First-principles data

We ran DFT-PBEsol on cuprous oxide (Cu₂O) (No. 224) (ε_biax = +2.4% in the (001) plane, all other strains zero) and found that its lowest zone-center optical phonon frequency (negative if imaginary) is 69.65 1/cm.

When Rb₄KNaAu₂O₂ (No. 123) (-3% equibiaxial strain in (001)) is calculated with CHGNet 0.3.0 (machine-learned potential), the strain energy Es is 8.663 meV per atom and the average in-plane stress (σxx + σyy)/2 (tensile > 0) is -1.249 GPa.

We ran DFT-PBEsol on Fe₁₄CoNi (No. 65) (+2% equibiaxial strain in (001)) and found that its unit-cell edge length a is 5.704 Å, its b lattice parameter is 8.082 Å, its unit-cell parameter c is 7.795 Å, its ρ is 8.312 g cm⁻³, its average nearest-neighbor distance is 2.410 Å and its minimum first-shell distance around Co is 2.399 Å.

We ran DFT (r2SCAN) on CuNi₇ (No. 225) and found that its mean density of states in a window of roughly ±0.2 eV centred on EF is 1.103 states/eV per atom, its spin polarization around the Fermi energy is -75.34 %, its Voigt–Reuss–Hill shear modulus is 96.62 GPa, its polycrystalline Young's modulus (Hill) is 251.7 GPa, its second-order elastic constant C11 is 287.2 GPa and its second-order elastic constant C12 is 174.7 GPa.

We ran DFT-PBEsol on MgZnO₂ (No. 122) (-1% equibiaxial strain in (100)) and found that its unit-cell parameter c is 9.100 Å, its ρ is 4.284 g cm⁻³, its average nearest-neighbor distance is 1.968 Å, its minimum first-shell distance around Zn is 1.977 Å, its longest center-to-vertex distance in the Zn coordination polyhedron is 1.978 Å and its lattice strain Δd/d0 of the (100) planes is 1.505 %.

We ran DFT-PBEsol on MgZnSn₂O₆ (No. 146) (pressurized to 4 GPa) and found that its volumetric strain is -2.418 %.

We ran DFT (LDA) on MgZn₅Se₆ (No. 156) (+1.6% equibiaxial strain in (101̄0)) and found that its unit-cell parameter c is 19.95 Å, its ρ is 5.032 g cm⁻³, its average nearest-neighbor distance is 2.437 Å, its minimum first-shell distance around Se is 2.429 Å, its longest center-to-vertex distance in the Se coordination polyhedron is 2.589 Å and its lattice strain Δd/d0 of the (101̄0) planes is -1.383 %.

When SnGe7Si2 (R3m) (+2.25% biaxial strain in the (0001) plane) is calculated with DFT (r2SCAN), the average volume per atom is 24.3 Å³ per atom.

We ran DFT (LDA) on In₄Al₂B₂Sb₃As₅ (No. 1) and found that its ΔEf is 0.03 eV atom⁻¹.

We ran DFT (LDA) on MgCd₄Se₂Te₃ (No. 119) (uniaxial ε_[110] = +1.5%, ε⊥ = 0) and found that its theoretical Eg (direct) is 0.615 eV.

We ran SevenNet-0 (machine-learned potential) on VPtNi (No. 15) (+1.2% equibiaxial strain in (001)) and found that its strain energy Es is 4.013 meV per atom and its average in-plane stress (σxx + σyy)/2 (tensile > 0) is 3.970 GPa.

When titanium dioxide (TiO₂) (No. 29) (keeping the HfO₂ lattice) is calculated with DFT-PBEsol, the theoretical Eg (direct) is 1.937 eV. In the lab, unstrained TiO2 (anatase, I41/amd) shows a smallest direct gap of 3.98 eV (experiment quoted from earlier work).